First-principles data

Q: What does PET-OMat-S (machine-learned potential) give for NiCu7 (C2/m) (remark: without LO-TO splitting)?
A: The highest Γ-point phonon frequency is 261 cm⁻¹.

Q: What does PBE give for Ni2AlSe2 (I4/mmm) (remark: without LO-TO splitting)?
A: The highest Γ-point phonon frequency is 222 cm⁻¹.

Task: estimate the LDA result for B2 nickel monoaluminide (Pm-3m) (remark: without LO-TO splitting).
Answer: highest Γ-point phonon frequency 309 cm⁻¹

Task: estimate the MACE-MPA-0 (machine-learned potential) result for Lu2ScAlO6 (P4/mmm) (remark: without LO-TO splitting).
Answer: highest Γ-point phonon frequency 856 cm⁻¹

Task: estimate the PBE+D3(BJ) result for SnO (Pmn21) (+1.8% shear strain between [001] and [100]) (remark: without LO-TO splitting).
Answer: highest Γ-point phonon frequency 463 cm⁻¹

Task: estimate the PBEsol result for PbSiC2 (R3m) (remark: without LO-TO splitting).
Answer: highest Γ-point phonon frequency 807 cm⁻¹

Task: estimate the PBE result for C54 NbSi2 (Fddd) (remark: without LO-TO splitting).
Answer: highest Γ-point phonon frequency 403 cm⁻¹

Task: estimate the PET-OMAD-S+D3(BJ) (machine-learned potential) result for wurtzite InSb (P63mc) (+3.6% biaxial strain in the (11-20) plane, other dimensions held) (remark: without LO-TO splitting).
Answer: highest Γ-point phonon frequency 166 cm⁻¹
Experiment gives unstrained InSb (F-43m) a highest zone-centre phonon of 184.8 cm⁻¹.

Task: estimate the PET-MAD-S 1.6 (machine-learned potential) result for PtPb3Se3Te (P4/mmm) (remark: without LO-TO splitting).
Answer: highest Γ-point phonon frequency 129 cm⁻¹

Task: estimate the MACE-MPA-0 (machine-learned potential) result for InAlAs2 (P-3m1) (in the GaAlAs2 lattice) (remark: without LO-TO splitting).
Answer: highest Γ-point phonon frequency 275 cm⁻¹

Task: estimate the PET-OMat-S (machine-learned potential) result for Sr2PdO3 (Immm) (remark: without LO-TO splitting).
Answer: highest Γ-point phonon frequency 593 cm⁻¹

Q: What does LDA give for δ-tungsten mononitride (P-6m2) (ε_[1-100] = +1.2%, uniaxial) (remark: without LO-TO splitting)?
A: The highest Γ-point phonon frequency is 492 cm⁻¹.

Task: estimate the PET-OMat-S (machine-learned potential) result for Ca2Ti2MnO8 (C2/m) ((001) in-plane biaxial strain of +2%, no out-of-plane cell relaxation) (remark: without LO-TO splitting).
Answer: highest Γ-point phonon frequency 638 cm⁻¹

Q: What does Stillinger-Weber (force field) give for CdZnHg2Te4 (P-42m) (ε_[001] = +2%, uniaxial) (remark: without LO-TO splitting)?
A: The highest Γ-point phonon frequency is 247 cm⁻¹.

Task: estimate the SevenNet-0 (machine-learned potential) result for AgAl5Cu (P-6m2) (remark: without LO-TO splitting).
Answer: highest Γ-point phonon frequency 312 cm⁻¹

Q: What does rev-vdW-DF2 give for Zn2SSe (P-4m2) (remark: without LO-TO splitting)?
A: The highest Γ-point phonon frequency is 280 cm⁻¹.

Q: What does PBEsol give for BaSrO2 (P4/mmm) (under 3 GPa) (remark: without LO-TO splitting)?
A: The highest Γ-point phonon frequency is 305 cm⁻¹.

Task: estimate the RPBE result for CaPdBr6 (R-3) (remark: without LO-TO splitting).
Answer: highest Γ-point phonon frequency 210 cm⁻¹

Q: What does PET-OMat-S (machine-learned potential) give for TaWAs2 (Pmm2) (-3.6% biaxial strain in the (100) plane, other dimensions held) (remark: without LO-TO splitting)?
A: The highest Γ-point phonon frequency is 295 cm⁻¹.

Task: estimate the PET-MAD-S 1.6 (machine-learned potential) result for YScInN3 (C2/m) (remark: without LO-TO splitting).
Answer: highest Γ-point phonon frequency 624 cm⁻¹

Task: estimate the GFN1-xTB (tight binding) result for Ga6AlSb2As5 (Cm) (remark: without LO-TO splitting).
Answer: highest Γ-point phonon frequency 334 cm⁻¹

Q: What does PBEsol give for GaAl3N4 (Pm) (remark: without LO-TO splitting)?
A: The highest Γ-point phonon frequency is 727 cm⁻¹.

Q: What does SevenNet-0 (machine-learned potential) give for Pb3S2Se (P-3m1) (ε_[0001] = -0.75%, uniaxial) (remark: without LO-TO splitting)?
A: The highest Γ-point phonon frequency is 221 cm⁻¹.

Q: What does SevenNet-l3i5 (machine-learned potential) give for Ba2GaSbO6 (P4/mmm) (remark: without LO-TO splitting)?
A: The highest Γ-point phonon frequency is 609 cm⁻¹.